crystal	space group	case	functional	remark	result	observed
trigonal manganese ditelluride (MnTe₂)	P-3m1	-	rVV10	-	wavenumber of the lowest-lying optical phonon at the Brillouin zone centre (negative if imaginary) 87.28 1/cm	-
tetragonal AgAlSiS₄	I-4	-	DFT-r2SCAN	-	wavenumber of the lowest-lying optical phonon at the Brillouin zone centre (negative if imaginary) 66.64 1/cm; mean κ_lat (T = 300 K) 2.706 W m-1 K-1; κ_L (⊥ c, 300 K) 2.772 W m-1 K-1; lattice thermal conductivity parallel to c (300 K) 2.572 W m-1 K-1; mean phonon thermal conductivity κ_ph at 300 K, excluding phonon-isotope scattering 2.717 W m-1 K-1	-
trigonal Nb₄S₃Se₅	P3m1	-	GFN1-xTB (tight binding)	doubtful: it relaxed to a cell whose proportions differ from the given one's by over 8%	wavenumber of the lowest-lying optical phonon at the Brillouin zone centre (negative if imaginary) -41.56 1/cm	-
monoclinic MgLa₂SiO₆	C2/m	-	DFT-r2SCAN	-	wavenumber of the lowest-lying optical phonon at the Brillouin zone centre (negative if imaginary) 27.06 1/cm; ε_∞ (isotropic average) 4.365; directionally averaged long-wavelength refractive index 2.089	-
alpha-quartz germanium oxide	P3₁21	(0001) biaxial strain, ε = -1.5%	SG4	-	wavenumber of the lowest-lying optical phonon at the Brillouin zone centre (negative if imaginary) 122.9 1/cm; ε_∞ (isotropic average) 3.161; directionally averaged long-wavelength refractive index 1.778; birefringence n_∥ − n_⊥ relative to the optic axis 0.040	unstrained GeO2 (P42/mnm): electronic permittivity 4.1 (in the basal plane); unstrained GeO2 (hexagonal, P3121): size of the birefringence 0.04; unstrained GeO2 (quartz, P3121): refractive index 1.735
Ba4PbTeSe4	I4/m	on the lattice of Sr4PbTeSe4	DFT-PBEsol	-	wavenumber of the lowest-lying optical phonon at the Brillouin zone centre (negative if imaginary) 34.05 1/cm; ε_∞ (isotropic average) 8.143; directionally averaged long-wavelength refractive index 2.853; birefringence n_∥ − n_⊥ relative to the optic axis 0.459	-
triclinic NaAuCdSiS₂Se₂	P1	constrained to the NaAgCdSiS₂Se₂ lattice	DFT-PBEsol	-	wavenumber of the lowest-lying optical phonon at the Brillouin zone centre (negative if imaginary) 32.85 1/cm; ε_∞ (isotropic average) 6.760; directionally averaged long-wavelength refractive index 2.600	-
monoclinic Rb₂BiSbO₄	C2	-	DFT-PBEsol	-	wavenumber of the lowest-lying optical phonon at the Brillouin zone centre (negative if imaginary) 53.47 1/cm; ε_∞ (isotropic average) 3.925; directionally averaged long-wavelength refractive index 1.981	-
rhombohedral ScTlS₂	R-3m	-	vdW-DF3-opt1	-	wavenumber of the lowest-lying optical phonon at the Brillouin zone centre (negative if imaginary) 56.43 1/cm	-
tetragonal PtZnC₄N₄	P4₂/mcm	-	DFT-PBEsol	-	wavenumber of the lowest-lying optical phonon at the Brillouin zone centre (negative if imaginary) 38.36 1/cm	-
monoclinic Sr₂PdPtBi₂	Pc	-	DFT-PBEsol	-	wavenumber of the lowest-lying optical phonon at the Brillouin zone centre (negative if imaginary) 26.88 1/cm	-
MgCd3Zn3Te7	R3m	-	PET-OMat-S (machine-learned potential)	-	wavenumber of the lowest-lying optical phonon at the Brillouin zone centre (negative if imaginary) 17.89 1/cm	-
In2Al2PAs3	R3m	-	DFT-PBEsol	-	wavenumber of the lowest-lying optical phonon at the Brillouin zone centre (negative if imaginary) 36.40 1/cm; mean κ_lat (T = 300 K) 13.01 W m-1 K-1; κ_L (⊥ c, 300 K) 15.63 W m-1 K-1; mean phonon thermal conductivity κ_ph at 300 K, excluding phonon-isotope scattering 13.02 W m-1 K-1	-
triclinic PCl₂Br	P1	constrained to the AsCl₂Br lattice	HSE06+D3(BJ)	-	wavenumber of the lowest-lying optical phonon at the Brillouin zone centre (negative if imaginary) 45.85 1/cm	-
monoclinic Zr₂CoNi	P2₁/m	(001) biaxial strain, ε = +0.5%	DFT-r2SCAN	-	wavenumber of the lowest-lying optical phonon at the Brillouin zone centre (negative if imaginary) 91.21 1/cm	-
ZrPtNi4	F-43m	at 7.5 GPa	EAM (force field)	-	wavenumber of the lowest-lying optical phonon at the Brillouin zone centre (negative if imaginary) 102.0 1/cm	-
L12 ZrRh3	Pm-3m	-	DFT-HSE06	-	wavenumber of the lowest-lying optical phonon at the Brillouin zone centre (negative if imaginary) 162.8 1/cm	-
rhombohedral PdAu₂Zn₂	R-3m	(0001) biaxial strain, ε = -1%	DFT-PBEsol	-	wavenumber of the lowest-lying optical phonon at the Brillouin zone centre (negative if imaginary) 100.1 1/cm	-
cubic Li₂PtSn	F-43m	-	HISS	-	wavenumber of the lowest-lying optical phonon at the Brillouin zone centre (negative if imaginary) 135.2 1/cm	-
hexagonal TaRu₇	P-6m2	-	SevenNet-0 (machine-learned potential)	-	wavenumber of the lowest-lying optical phonon at the Brillouin zone centre (negative if imaginary) 21.73 1/cm	-
Si3GeSn2	I-4m2	+2% biaxial strain in the (001) plane	DFT-r2SCAN	-	wavenumber of the lowest-lying optical phonon at the Brillouin zone centre (negative if imaginary) 71.64 1/cm; mean κ_lat (T = 300 K) 49.79 W m-1 K-1; κ_L (⊥ c, 300 K) 55.66 W m-1 K-1; mean phonon thermal conductivity κ_ph at 300 K, excluding phonon-isotope scattering 66.37 W m-1 K-1	-
tetragonal Y₃Au₂Ga	P4/mmm	-	PET-OMat-S (machine-learned potential)	-	wavenumber of the lowest-lying optical phonon at the Brillouin zone centre (negative if imaginary) 45.97 1/cm	-
trigonal Rb₂SnH₆	P-3m1	-	DFT-r2SCAN	-	wavenumber of the lowest-lying optical phonon at the Brillouin zone centre (negative if imaginary) 69.50 1/cm	-
HfNi2P2	P-3m1	-	MACE-MPA-0 (machine-learned potential)	-	wavenumber of the lowest-lying optical phonon at the Brillouin zone centre (negative if imaginary) 122.4 1/cm	-
La4N2Te3	C2/c	on the lattice of La4N2Se3	DFT-PBEsol	-	wavenumber of the lowest-lying optical phonon at the Brillouin zone centre (negative if imaginary) 61.82 1/cm	-
rhombohedral Ga₇N₂P₄As	R3m	-	MACE-MPA-0 (machine-learned potential)	-	wavenumber of the lowest-lying optical phonon at the Brillouin zone centre (negative if imaginary) 39.83 1/cm	-
CuPd2Sn	Fm-3m	-	HISS+SOC	-	wavenumber of the lowest-lying optical phonon at the Brillouin zone centre (negative if imaginary) 128.9 1/cm	-
BaMo2O4	Imma	-	BEEF-vdW	-	wavenumber of the lowest-lying optical phonon at the Brillouin zone centre (negative if imaginary) -124.9 1/cm	-
tetragonal Au₃In	P4/mmm	-	PET-OMAD-S (machine-learned potential)	-	wavenumber of the lowest-lying optical phonon at the Brillouin zone centre (negative if imaginary) 54.81 1/cm	-
orthorhombic SrCaMg₄Al₂Sn₂	Amm2	-	DFT-r2SCAN	-	wavenumber of the lowest-lying optical phonon at the Brillouin zone centre (negative if imaginary) 72.86 1/cm	-
tetragonal MgNbPt₂	P4/mmm	-	HSEsol	-	wavenumber of the lowest-lying optical phonon at the Brillouin zone centre (negative if imaginary) 93.45 1/cm	-
cubic NaBaHgAs	F-43m	-	DFT-PBEsol	-	wavenumber of the lowest-lying optical phonon at the Brillouin zone centre (negative if imaginary) 60.58 1/cm; birefringence n_∥ − n_⊥ relative to the optic axis 0.000	-